DFT results

LuNO₂Ti (I2₁2₁2₁) was studied in r2SCAN+D3(BJ)-ATM, where its mean electronic dielectric constant ε∞ equals 7.132 and its static refractive index n(0) averaged over directions equals 2.671. Within DFT-r2SCAN, In₃N₂PY₆ (C2/m) is found to have an average volume per atom of 23 Å³/atom. In experiments on SnSe2 (P-3m1), the volume is 25.64 Å³/atom (diffraction). CdI2-type tin(IV) selenide was studied in DFT (LDA), where its average volume per atom equals 25 Å³/atom. MnS₄SnTl₂ (I4̄2m) was studied in CAM-B3LYP, where its average volume per atom equals 27 Å³/atom. TiWGe2Si2 (C2) was studied in MACE-MPA-0 (machine-learned potential), where its bulk modulus K equals 175 GPa. Within DFT-r2SCAN, NaSTl (P3m1) is found to have a calculated energy band gap of 2.0 eV. Al₃AsP₂ (Imm2) (+1.5% biaxial strain in the (100) plane, other dimensions held) was studied in mBEEF, where its calculated minimum direct band gap equals 2.152 eV. Within DFT-r2SCAN, Au₂Cl₆Ra (Immm) is found to have an average volume per atom of 29 Å³/atom. ordered Sc₂In₀.₅Al₀.₅ (P6̄m2) (+4.5% shear strain between [0001] and [1-100]) was studied in r2SCAN+SOC, where its density of states within about 0.2 eV of the Fermi energy equals 1.258 states/eV per atom, its strain energy equals 6.963 meV atom⁻¹ and its shear stress equals 2.243 GPa. Within DFT (LDA), NbTe₈VW₂ (Imm2) (remark: doubtful: it includes the strain energy of another functional's geometry) is found to have a formation enthalpy of -0.1 eV per atom. Within PET-OMat-S (machine-learned potential), Pb5SSe3Te (R3m) is found to have a bulk modulus K of 43 GPa. MoNiPtTi (Pmmm) was studied in SCAN, where its average volume per atom equals 14 Å³/atom. Within r2SCAN+D3(BJ), ordered Ga₀.₈₇₅Al₀.₁₂₅S (P3m1) (+1% uniaxial strain along [11-20], other dimensions held) is found to have an avg. NN distance rNN of 2.325 angstrom, a shortest S–neighbor distance in the first coordination shell of 2.308 angstrom and a maximum first-shell bond length around sulfur of 2.338 angstrom. Within DFT-HSE06, Rb2NaAsBr2Cl4 (I4/mmm) (on the lattice of Cs2NaAsBr2Cl4) is found to have a calculated energy band gap of 3.6 eV. Within DFT-PBEsol, InAl3P4 (R3m) (remark: without LO-TO splitting) is found to have a highest phonon wavenumber at q = 0 (without LO–TO splitting) of 456 cm^-1. Cd₅SSe₃Te₂Zn (Cm) was studied in DFT-PBEsol, where its average volume per atom equals 28 Å³/atom.